Calculated properties

Task: estimate the DFT (PBEsol) result for Ti2HfVGe4Si4 [C222].
Answer: volume per atom 14.8 Å^3/atom

Q: What does DFT (PBE) give for lime (CaO)?
A: The volume per atom is 14.1 Å^3/atom.
In experiments on it, the volume is 13.92 Å³/atom (298 K, diffraction).

Task: estimate the DFT (PBEsol) result for Sn2SiGeO8 [Immm].
Answer: volume per atom 10.3 Å^3/atom

Task: estimate the DFT (r2SCAN) result for zinc-blende SiGe [F-43m].
Answer: volume per atom 21.3 Å^3/atom

Task: estimate the DFT (PBEsol) result for MnFe3 [R-3m].
Answer: volume per atom 10.7 Å^3/atom

Task: estimate the PET-OMAD-S (machine-learned potential) result for In2AlP3 [P-3m1].
Answer: volume per atom 18.8 Å^3/atom

Task: estimate the DFT (PBEsol) result for ordered SnS1.5Se0.5 [R-3m].
Answer: volume per atom 24.0 Å^3/atom

Q: What does SevenNet-0 (machine-learned potential) give for FeB-type MnB [Pnma]?
A: The volume per atom is 8.3 Å^3/atom.
Experimentally, it has a volume of 8.58 Å³/atom (diffraction).

Task: estimate the Stillinger-Weber (force field) result for Cd2ZnSTe2 [Cm].
Answer: volume per atom 28.8 Å^3/atom

Q: What does PBE+D3(BJ) give for Ga2Te2ClI [P2/m]?
A: The volume per atom is 31.2 Å^3/atom.

Task: estimate the SevenNet-0+D3(BJ) (machine-learned potential) result for La3GdPt4Bi4 [P-43m].
Answer: volume per atom 26.6 Å^3/atom

Q: What does DFT (r2SCAN) give for Ba3SrTaNbO9 [P3m1]?
A: The volume per atom is 15.6 Å^3/atom.

Q: What does MACE-MPA-0 (machine-learned potential) give for Ru2Si [Pnma]?
A: The volume per atom is 13.1 Å^3/atom.

Q: What does PET-OMat-S+D3(BJ) (machine-learned potential) give for ordered Cd0.25Zn0.75S [P3m1]?
A: The volume per atom is 20.8 Å^3/atom.

Q: What does PET-OMAD-S (machine-learned potential) give for SrAg5 [P6/mmm]?
A: The volume per atom is 20.8 Å^3/atom.
Measurements on it find a volume of 21.29 Å³/atom (diffraction).

Q: What does DFT (PBE) give for AgCuIn4 [I422]?
A: The volume per atom is 21.7 Å^3/atom.

Task: estimate the DFT (PBE) result for Ga2Al2P3As [Cm].
Answer: volume per atom 21.5 Å^3/atom

Task: estimate the DFT (PBEsol) result for YAgMg [P-62m].
Answer: volume per atom 22.6 Å^3/atom
As measured, it has a volume of 23.37 Å³/atom (diffraction).

Q: What does DFT (PBEsol) give for InAl3Ga2N6 [Cm]?
A: The volume per atom is 11.5 Å^3/atom.

Q: What does DFT (LDA) give for CaH2 [Fm-3m]?
A: The volume per atom is 12.4 Å^3/atom.
When CaH2 (Pnma) is measured, the volume is 11.98 Å³/atom (diffraction).

Q: What does DFT (PBEsol) give for TaTiSi2 [R-3m]?
A: The volume per atom is 16.3 Å^3/atom.

Task: estimate the DFT (PBE) result for MgZn4CdO6 [C2].
Answer: volume per atom 13.2 Å^3/atom

Task: estimate the rigid-ion Morse (force field) result for ordered Sn0.5Ge0.5O2 [P21/c].
Answer: volume per atom 10.0 Å^3/atom

Q: What does MACE-MPA-0 (machine-learned potential) give for TiSiO4 [P2]?
A: The volume per atom is 16.1 Å^3/atom.

Q: What does DFT (r2SCAN) give for BaSr2PbO [P4/mmm]?
A: The volume per atom is 29.9 Å^3/atom.

Task: estimate the PET-OMAD-S (machine-learned potential) result for ordered Hf0.5Zr0.5Au2 [C2/m].
Answer: volume per atom 18.1 Å^3/atom

Q: What does DFT (PBE) give for 2H-InAs?
A: The volume per atom is 29.4 Å^3/atom.
Experiment gives InAs (F-43m) a volume of 27.79 Å³/atom (diffraction).

Task: estimate the PBE+D3(BJ) result for SbAsP2 [P1].
Answer: volume per atom 21.3 Å^3/atom

Task: estimate the DFT (LDA) result for SiC [P-6m2].
Answer: volume per atom 13.1 Å^3/atom
Measurements on SiC (24-layer polytype, R3m) find a volume of 10.37 Å³/atom (diffraction).

Task: estimate the DFT (PBE) result for TiSiC2 [P63mc].
Answer: volume per atom 11.8 Å^3/atom

Task: estimate the DFT (PBE) result for Cu2AlInSe4 [I-4].
Answer: volume per atom 23.8 Å^3/atom

Task: estimate the DFT (LDA) result for TaVF [Cm].
Answer: volume per atom 12.9 Å^3/atom